According to r2SCAN+rVV10, strontium copper tungstate in I4/m has a volume of 12.3 Å³/atom. Experiment gives Sr2CuWO6 (I4/m) a volume of 12.32 Å³/atom (diffraction). At the r2SCAN level, Li13Pd3 in P4/m shows a volume of 15.7 Å³/atom.